| Formula | Space group | Case | Functional | Remark | Result | measured |
|---|---|---|---|---|---|---|
| trigonal Hg3 S1 Te2 | #156 | - | r2SCAN0 | - | computed widest gap in the density of states around EF 0.649 eV; computed occupied-unoccupied gap 0.649 eV | - |
| γ-TiAl | - | - | LDA | doubtful: it includes the strain energy of another functional's geometry | E_form -0.43 eV/atom | formation enthalpy = -72.7 kJ/mol |
| triclinic Al1 Ga2 Li3 O3 S3 | #1 | - | PBE+D3(BJ) | doubtful: it includes the strain energy of another functional's geometry | E_form -1.64 eV/atom | - |
| PtCuAl4 | I422 | - | PBEsol | - | near-Fermi-level density of states (DOS, window half-width ≈ 0.4 eV) 0.373 states/eV per atom | - |
| rock-salt GaAs | Fm-3m | - | PET-MAD-S 1.6 (machine-learned potential) | - | bulk modulus B 82 GPa | GaAs (F-43m): bulk modulus = 75.4 GPa (single crystal, 298 K, from single-crystal elastic constants) |
| rhombohedral Mg1 O6 Si2 Zn1 | #146 | neutral O vacancy (V(O)) (next to 1 Mg and 2 Si), supercell size: 40 atoms, reference: pure elements | PBEsol | - | E_f 6.46 eV | - |
| monoclinic Hf2 Se6 Zr1 | #12 | nanosheet, 2 monolayers | HSE06@PBE | - | IP 5.87 eV | - |
| PbSbO2Br | I4mm | (100) surface, 5.9 Å film | RPBE | - | IP 5.16 eV | - |
| tetragonal Ta2 Zr1 | #139 | (100) surface plane, film thickness 6.7 Å | PBEsol | - | near-Fermi-level density of states (DOS, window half-width ≈ 0.2 eV) 1.517 states/eV per atom | - |
| hexagonal Sr1 Te3 Ti1 | #194 | - | PBE | - | cell volume per atom 31.1 Å³/atom | - |
| TiGe2O6 | C2/c | - | revTPSS | - | electron effective mass m* 1.68 mₑ | - |
| trigonal Mg1 O3 Zn2 | #156 | Ni atom occupying a Zn lattice site (Ni(Zn)) (site 1 of 4), sublattice concentration 1/12 | BLYP | - | net spin magnetisation per cell 2.044 Bohr magnetons; maximum local spin moment 1.570 Bohr magnetons | - |
| tetragonal Al1 Ga1 P2 | #115 | (100) surface plane, film thickness 5.8 Å | HSE06@PBE | - | E_vac − E_CBM 4.92 eV | - |
| rhombohedral Hg1 Mg1 S5 Zn3 | #160 | - | LDA | - | orientationally averaged effective hole mass (harmonic average) 0.405 mₑ | - |
| orthorhombic Al3 Zn2 | #71 | - | PBEsol | - | E_form 0.03 eV/atom | - |
| monoclinic Mo2 Ni1 Pt4 Si5 | #6 | - | LAK | doubtful: it includes the strain energy of another functional's geometry | E_form -0.42 eV/atom | - |
| SnPb3SeS3 | Pm-3m | - | PBE | doubtful | vL (polycrystal) 3.596 km s⁻¹; polycrystalline shear wave velocity 2.039 km s⁻¹; Debye temperature ΘD from the average sound velocity 224.0 K | - |
| α-GeTe | - | (11-20) surface plane, film thickness 16.9 Å | SCAN | - | IP 4.90 eV | - |
| orthorhombic In4 P1 Sb3 | #25 | - | PET-OMat-S (machine-learned potential) | - | cell volume per atom 33.8 Å³/atom | - |
| zinc blende MgO | - | (110) surface plane, film thickness 6.5 Å | HSE06+D3(BJ) | - | computed energy band gap 4.39 eV | bulk MgO (Fm-3m): band gap = 7.8 eV |
| W4S3Te5 | P3m1 | neutral S vacancy (site 2 of 3), 48-atom cell | rVV10 | - | average outward relaxation of the first-neighbor shell around the defect -0.059 Å; greatest distance moved by any host atom 0.060 Å | - |
| rhombohedral C1 Ge1 Si2 | #160 | (11-20) surface plane, film thickness 8.5 Å | r2SCAN | doubtful: it includes the strain energy of another functional's geometry | surface energy γ 0.50 J/m² | - |
| Al1 N1 | - | slab model of the (001) surface, ~10 Å thick, outermost Al replaced by In | LDA | - | IP 2.32 eV | - |
| SnS2 | Fd-3m | (001) surface, 7.8 Å film | PBEsol | - | surface energy γ 0.39 J/m² | - |
| B1 KF | - | - | PBE+D3(BJ) | doubtful: it includes the strain energy of another functional's geometry | E_form -2.81 eV/atom | formation enthalpy = -568.6 kJ/mol (298 K) |
| hexagonal Al1 N2 Sc1 | #187 | neutral Al vacancy (V(Al)), supercell size: 48 atoms, reference: pure elements | LDA | - | E_f 6.85 eV | - |
| stishovite (SiO₂) | #136 | Pd atom occupying a Si lattice site (Pd(Si)), sublattice concentration 1/8 | PBE | - | computed widest gap in the density of states around EF 2.538 eV; computed occupied-unoccupied gap 1.385 eV | undoped SiO2 (P42/mnm): optical gap = 8.75 eV (single crystal, 290 K, optical absorption threshold) |
| Ge5C | P3m1 | neutral C vacancy, 24-atom cell, C-rich | PET-OMAD-S (machine-learned potential) | - | E_f -1.70 eV | - |
| monoclinic S1 Se1 Sn1 | #6 | nanosheet, 1 monolayer | r2SCAN+D3(BJ) | - | average nearest-neighbor distance ⟨dNN⟩ 2.614 Å; vertical distance between the top and bottom atoms 3.257 Å; length of lattice vector a 3.743 Å; cell length b 12.93 Å | - |
| CsCl-type RuTi | - | (110) surface plane, film thickness 8.6 Å | PBE | - | near-Fermi-level density of states (DOS, window half-width ≈ 0.2 eV) 0.718 states/eV per atom | - |
| hexagonal Nb1 Se4 W1 | #187 | - | rVV10 | - | near-Fermi-level density of states (DOS, window half-width ≈ 0.4 eV) 0.413 states/eV per atom | - |
| hexagonal C1 Nb1 P1 Ta1 | #187 | (11-20) surface plane, film thickness 8.1 Å | PBE | doubtful: the cells may differ in a second way, such as a distortion that only some of them made, so their differences needn't come from the stated change | near-Fermi-level density of states (DOS, window half-width ≈ 0.2 eV) 0.395 states/eV per atom | - |